First-principles data

Formula & Space group & Case & Method & Remark & Result & lab value \\
\hline
InMnO3 & P6_3/mmc & antiferromagnetic order between adjacent (0001) planes & DFT (PBE) & doubtful: it includes the strain energy of another functional's geometry & total energy relative to the ferromagnetically initialized calculation 4.22 meV per Mn atom & - \\
RbBe2BO3F2 & R32 & - & MACE-MPA-0 (machine-learned potential) & - & mean atomic volume 13 Å³/atom & volume 12.53 Å³/atom (293 K, diffraction) \\
ZnGeSi2N4 & I-4 & - & DFT (PBE) & - & average DOS within approximately ±0.2 eV of the Fermi level 0.075 states/eV per atom & - \\
boron nitride (BN) & - & sheet, uniaxially strained by -2.4% along a shortest lattice vector & r2SCAN meta-GGA & - & wavenumber of the lowest-lying optical phonon at the Brillouin zone centre (negative if imaginary) 824.1 cm^-1 & - \\
half-Heusler TiCoSb & F-43m & - & revPBE & - & mean atomic volume 17 Å³/atom & - \\
Ni8GeSi7 & Pm & - & SCAN & doubtful: it includes the strain energy of another functional's geometry & E_f -0.5 eV atom⁻¹ & - \\
IrCo5 & C2/m & - & SevenNet-0 (machine-learned potential) & - & E_f 0.0 eV atom⁻¹ & - \\
In4BP5 & Cm & ε_biax = +1% in the (001) plane & GFN1-xTB (tight binding) & - & strain energy per atom 1.490 meV per atom; average in-plane normal stress (+ tensile, − compressive) 1.023 GPa & - \\
bromine trifluoride (BrF3) & Cmc2_1 & - & r2SCAN meta-GGA & - & computed band gap 2.7 eV & - \\
Cs2FCl & R-3m & ε_biax = -1.2% in the (0001) plane & DFT (PBEsol) & - & wavenumber of the lowest-lying optical phonon at the Brillouin zone centre (negative if imaginary) 47.04 cm^-1 & - \\
CoZnO2 & P3m1 & ε_biax = -1% in the (0001) plane & DFT-LDA & not the ground state & unit-cell parameter a 3.110 Å; lattice parameter c 5.195 Å; D_calc 5.966 g/cm3; mean nearest-neighbour distance 1.905 Å; shortest Co–X distance (X in the first shell) 1.891 Å; largest Co–ligand distance in the first coordination shell 1.948 Å & - \\
Ta5NbC6 & Pmmm & - & CHGNet 0.3.0 (machine-learned potential) & - & mean atomic volume 11 Å³/atom & - \\
RuNiAl2 & P4/mmm & P = 6 GPa & MACE-MPA-0 (machine-learned potential) & - & mean atomic volume 13 Å³/atom & - \\
MnFe2CoNi8 & P4/mmm & - & MEAM (force field) & - & mean atomic volume 11 Å³/atom & - \\
HgZn3S4 & Pm & +3% biaxial strain in the (010) plane & PET-OMAD-S (machine-learned potential) & - & wavenumber of the lowest-lying optical phonon at the Brillouin zone centre (negative if imaginary) 35.29 cm^-1 & - \\
KLaRu2O6 & P4/mmm & - & vdW-DF-cx & doubtful & magnetization M 0.1 Bohr magnetons per atom & - \\
MgLa2O4 & I4/mmm & ε_biax = +0.8% in the (001) plane & LAK & doubtful & hole eff. mass (directional harmonic avg.) 2.328 m0 & - \\
3C-silicon carbide & - & uniaxially strained by -1.5% along [001] & MEAM (force field) & - & mean atomic volume 10 Å³/atom & unstrained SiC (F-43m): volume 10.35 Å³/atom (diffraction) \\
InGaSTe & Pm & ε_biax = +0.8% in the (001) plane & AM05 & doubtful: the k-points may have missed a band edge, or a crossing of bands & average electron effective mass 0.37 m0 & - \\
Y2GaSn2As & Amm2 & -0.8% uniaxial strain along [100] & DFT (PBE) & - & largest Y–ligand distance in the first coordination shell 3.424 Å; mean transverse strain ε_trans 0.243 % & - \\
In2GaAlO6 & Cm & - & HSE06@PBE & - & computed Eg^dir 3.517 eV & - \\
Zr4Pb4C5Ge3 & P3m1 & - & DFT-LDA & - & average DOS within approximately ±0.4 eV of the Fermi level 0.458 states/eV per atom & - \\
Hf2ZrS3Se3 & P3m1 & ε_biax = -0.75% in the (0001) plane & r2SCAN+D3(BJ) & - & unit-cell parameter a 3.668 Å; lattice parameter c 18.15 Å; D_calc 6.137 g/cm3; mean nearest-neighbour distance 2.595 Å; shortest Hf–X distance (X in the first shell) 2.532 Å; largest Hf–ligand distance in the first coordination shell 2.658 Å & - \\
Ta2Nb2VN5 & Imm2 & P = 2 GPa & PET-OMAD-S (machine-learned potential) & - & mean atomic volume 10 Å³/atom & - \\